| compound | space group | theory | result | expt. |
|---|---|---|---|---|
| Cs2LiPS4 | #70 | r2SCAN+rVV10 | average volume per atom 29.2 Å3/atom | - |
| C6H16Cu2N2O12 | #2 | r2SCAN+rVV10 | distance to the convex hull 108 meV per atom; crystal binding energy relative to isolated atoms 4.39 eV per atom; density 2.19 g/cc | - |
| BiCuP2Se6 | P-31c | HSE | calculated lowest direct bandgap 1.75 eV; calculated band gap including spin-orbit coupling 1.37 eV; calculated spin-orbit-corrected direct band-gap energy 1.39 eV | band gap = 1.2 eV (powder, 295 K, diffuse reflectance) |
| NiPdO3 | R-3 | r2SCAN+U | calculated lowest direct bandgap 1.84 eV | - |